Computed values

crystal, symmetry, system, expt., theory, result
HgTe, F-43m, at 8 GPa, HgTe (F-43m) at ambient pressure: volume = 33.85 Å³/atom (diffraction), SCAN, V/N 29.9 A^3/atom
I1 Na3 O1, Pm-3m, -, -, DFT-PBEsol, V/N 20.4 A^3/atom
zinc tin antimonide ZnSnSb2, I-42d, -, band gap = 0.4 eV, HSE06+D3(BJ), calculated band gap Eg 0.58 eV
B1 BaSe, -, -, volume = 35.94 Å³/atom (diffraction), DFT-PBE, V/N 37.1 A^3/atom
wurtzite CdSe, -, -, "band gap = 1.75 eV (wurtzite, 298 K)", AM05, calculated Eg^dir 0.568 eV
NbRu2Ti intermetallic, Fm-3m, -, -, PET-OMAD-S (machine-learned potential), "speed of sound (longitudinal, polycrystalline) 5.773 km/s; transverse acoustic velocity vT in polycrystalline form 2.726 km/s; Debye temperature derived from elastic moduli 371.6 K"
TiAl2, Cmmm, -, -, DFT-PBEsol, calculated band gap Eg 0.00 eV
Na3LiBr4, Pm-3m, -, -, SCAN, calculated band gap Eg 5.12 eV
alpha-Li2O, -, at a pressure of 10 GPa, "Li2O (Fm-3m) at ambient pressure: Young's modulus = 140 GPa (ceramic), C11 = 216 GPa, C12 = 25 GPa, C44 = 59 GPa (300 K, inelastic neutron scattering)", DFT-PBEsol, Voigt–Reuss–Hill shear modulus 87.86 GPa; polycrystalline Young's modulus (Hill) 212.5 GPa; elastic tensor component C11 257.8 GPa; elastic tensor component C12 53.90 GPa; elastic tensor component C44 79.56 GPa
calcium silicide CaSi2, I4/mmm, -, -, DFT-PBEsol, average DOS within approximately ±0.2 eV of the Fermi level 0.406 states/eV per atom; average Fermi velocity 6.783 10⁵ m/s
gallium arsenide GaAs, -, under biaxial strain of +2.4% in the (001) plane, unstrained GaAs (F-43m): volume = 22.59 Å³/atom (diffraction), DFT-PBEsol, V/N 23.3 A^3/atom
nickel telluride NiTe, P63/mmc, fixed PdTe cell, -, DFT-PBE, frequency of the lowest Γ-point optical mode (negative values denote imaginary frequencies) 71.13 cm⁻¹